Simulation summary

| Compound | Symmetry | Case | Functional | Average volume per atom [Å³ per atom] | measured |
|---|---|---|---|---|---|
| Al5Ba | P6/mmm | - | r²SCAN | 22 | - |
| SiS2 | P21/c | - | r²SCAN+rVV10 | 24 | SiS2 (I-42d): volume = 21.34 Å³/atom (diffraction) |
| Ag6CaSi2 | P4/mmm | - | r²SCAN | 18 | - |
| WSn7Ag16Te8S16 | Fmm2 | - | r²SCAN+rVV10 | 27 | - |
| Be8Cd8Ge16BiP31 | P1 | - | r²SCANh | 20 | - |
| NiLa4Si5O18 | P1 | - | r²SCAN0 | 14 | - |
| Mo3In17AsO36 | P1 | - | HSE06 | 12 | - |
| Ga7SbB8F32 | I-42m | - | r²SCAN | 16 | - |
| Nb16Cl | P4/mmm | without spin polarization | r²SCAN | 18 | - |
| TiSc3O6 | P21/m | - | r²SCAN | 11 | - |
| Mn5Ge3 | P63/mcm | - | r²SCAN+rVV10 | 14 | - |
| Ga7Fe8BTe8O48 | P3 | - | HSE06 | 11 | - |
| ε1-Cu3Ge | Pmmn | - | r²SCAN | 12 | - |
| low-temperature monoclinic BaBiO3 | P21/c | - | HSE06 | 16 | volume = 16.36 Å³/atom (diffraction) |
| PdGd2Sb4 | P-4m2 | - | r²SCAN | 26 | - |
| VLuO3 perovskite | - | - | HSE06 | 11 | - |
| YAu3N20O56 | P-1 | - | HSE06+D3 | 13 | - |
| antiperovskite InSc3N | - | - | r²SCAN+rVV10 | 18 | volume = 17.60 Å³/atom (diffraction) |
| AlScZnO4 | Cmcm | - | r²SCAN | 11 | - |
| AcCs3F6 | P21/c | - | r²SCAN | 26 | - |
| Ni4Ca3Si4 | I-43m | - | r²SCAN | 17 | - |
| thortveitite-type Mn2As2O7 | - | - | r²SCAN+U | 13 | volume = 12.57 Å³/atom (295 K, diffraction) |
| Cu2SnSeS2 | Cc | - | r²SCAN | 21 | - |
| AlTm2Si2 | Immm | - | r²SCAN | 19 | volume = 19.32 Å³/atom (diffraction) |